With LDA (VWN), we obtain for chloromagnesite (MgCl2) (-1.2% biaxial strain in the (0001) plane) a calculated band gap of 5.4 eV. As measured, unstrained MgCl2 (R-3m) has a band gap of 7.5 eV (estimated from Cl K X-ray emission and absorption spectra).